{"formula": "kyanite (Al₂SiO₅)", "sg": "P1̄, #2", "case": "under biaxial strain of -1.2% in the (100) plane", "xc": "r2SCAN meta-GGA", "electron effective mass [electron masses]": 0.42}
{"formula": "tetragonal Ti₂Rh₂Co₂ZnAl", "sg": "P4mm, #99", "xc": "r2SCAN meta-GGA", "density of states within about 0.4 eV of the Fermi level [states/eV per atom]": 0.294, "spin polarisation near the Fermi level [%]": 57.20, "largest spin moment on one atom [μB]": 1.049, "energy relative to the P-4m2 order [meV/atom]": -57.48}
{"formula": "V3WTi2C6", "sg": "C2/m", "case": "on the lattice of Nb3WTi2C6", "xc": "r2SCAN meta-GGA", "theoretical band gap [eV]": 0.00}
{"formula": "cubic tantalum monoboride", "sg": "Fm3̄m, #225", "case": "using the TaC cell parameters", "xc": "HSE06 hybrid DFT", "bulk modulus [GPa]": 372, "observed": "unstrained TaB (Cmcm): bulk modulus = 302 GPa (compression measurement)"}
{"formula": "cubic CuAl₅Se₈", "sg": "F4̄3m, #216", "xc": "PET-OMat-S (machine-learned potential)", "formation energy [eV per atom]": -0.76}
{"formula": "monoclinic Sn₂NbSe₅S", "sg": "Cm, #8", "xc": "DFT-LDA", "density of states within about 0.2 eV of the Fermi level [states/eV per atom]": 0.228}
{"formula": "orthorhombic Ba₃CaO₄", "sg": "Cmmm, #65", "xc": "DFT (PBEsol)", "shear modulus (Hill average) [GPa]": 40.84, "Young's modulus (Hill average) [GPa]": 105.2, "Poisson's ratio (Hill average)": 0.288, "longitudinal speed of sound in a polycrystal [km/s]": 4.920, "transverse speed of sound in a polycrystal [km/s]": 2.686}
{"formula": "Fe2Ru9Cu", "sg": "P4/mmm", "case": "-0.75% biaxial strain in the (001) plane", "xc": "DFT (PBEsol)", "theoretical band gap [eV]": 0.00}
{"formula": "Rh7Sn3", "sg": "C2/m", "case": "-3% uniaxial strain along [010]", "xc": "MACE-MPA-0 (machine-learned potential)", "energy relative to the unstrained cell [meV/atom]": 5.915, "uniaxial stress, positive in tension [GPa]": -3.862}
{"formula": "C24H18N6", "sg": "P-1", "xc": "rVV10", "remark": "without LO-TO splitting", "highest zone-center phonon [cm⁻¹]": 3193}
{"formula": "4Hc-tantalum diselenide", "sg": "P6₃mc, #186", "case": "biaxially strained by +1% in the (0001) plane, cell otherwise fixed", "xc": "HLE17", "theoretical band gap [eV]": 0.00, "observed": "unstrained TaSe2 (2H, P63/mmc): band gap = 0 eV (a metal, no gap)"}
{"formula": "tetragonal Mn₂GeSe₄", "sg": "I4̄2m, #121", "xc": "r2SCAN meta-GGA", "remark": "doubtful: it relaxed to a cell whose proportions differ from the given one's by over 8%", "electron effective mass [electron masses]": 0.89}